First-principles data

1. rutile-type SiO₂, at 5 GPa: DFT-PBEsol volume strain ε_V -1.651 %
2. fcc LaH₃: DFT (r2SCAN) unit-cell parameter a 5.564 Å, mass density 5.472 g cm⁻³, mean NN distance 2.409 Å [lab value: a = 5.6 Å (BiF3 type (D03)), density 5.28 g/cm³ (fcc)]
3. ScGaAlN₃ [P3m1]: PET-MAD-S 1.6 (machine-learned potential) elastic stiffness coefficient c44 124.1 GPa, ν_VRH 0.241, longitudinal sound velocity v_l (polycrystalline) 9.078 km/s, v_t (polycrystal) 5.301 km/s, θ_D from elastic constants 822.9 K
4. C [Fd-3m]: DFT (r2SCAN) m_e* 0.38 m0 [lab value: electron mass 0.386 m_e (diamond, single crystal, conductivity, time-resolved cyclotron resonance)]
5. TaRuCo₂ [P4/mmm]: DFT (LDA) near-Fermi-level density of states (DOS, window half-width ≈ 0.2 eV) 1.036 states/eV per atom, avg. Fermi velocity v_F 3.248 10⁵ m/s
6. Ag₂BC₂ [I4/mmm], lattice fixed to that of Sc₂BC₂: DFT (r2SCAN) c-axis resistivity scaling figure of merit (ρ_0λ) 12.04 10⁻¹⁶ Ω m²
7. TiRuNiAl [P4mm]: DFT-PBEsol mean atomic volume 13.1 Å³/atom
8. rocksalt RbCl [Fm3̄m], at 0.5 GPa: HSE06@PBE calculated energy band gap 6.43 eV [lab value: RbCl (Fm-3m) at ambient pressure: band gap 8.29 eV]
9. hcp Mg, at 8 GPa: DFT-PBEsol near-Fermi-level density of states (DOS, window half-width ≈ 0.2 eV) 0.363 states/eV per atom, avg. Fermi velocity v_F 9.674 10⁵ m/s, orientationally averaged unscreened plasma frequency 7.610 eV, in-plane Drude plasma frequency 7.471 eV, ω_p ∥ c 7.879 eV, mean ρ_0 × λ over crystal directions 9.599 10⁻¹⁶ Ω m²
10. B2AsN [P-4m2]: PET-OMAD-S (machine-learned potential) v_t (polycrystal) 5.312 km/s, θ_D from elastic constants 826.0 K
11. scheelite-type BaWO₄ [I4₁/a]: DFT-PBEsol (remark: without LO-TO splitting) highest Γ-point phonon frequency 916 cm⁻¹ [lab value: highest zone-centre phonon 926 cm⁻¹ (scheelite, single crystal, 300 K, Raman scattering)]
12. Pb₂SnSe₃ [I4/mmm]: DFT (LDA) E_form -0.56 eV per atom
13. TiSiC₂ [R3m], -1% (0001) biaxial strain: PET-MAD-S 1.6+D3(BJ) (machine-learned potential) mean atomic volume 11.4 Å³/atom
14. TiRu₃ [I4/mmm], lattice fixed to that of TiAl₃: DFT-PBEsol basal-plane ρλ 7.149 10⁻¹⁶ Ω m², c-axis resistivity scaling figure of merit (ρ_0λ) 6.581 10⁻¹⁶ Ω m²
15. delta′-NbN [P63/mmc], +2% biaxial strain in the (0001) plane: DFT-PBEsol mean atomic volume 10.7 Å³/atom [lab value: unstrained NbN (P63/mmc): volume 10.55 Å³/atom (diffraction)]
16. ScAlN₂ [R3̄m]: r2SCAN+rVV10 m_e* 0.38 m0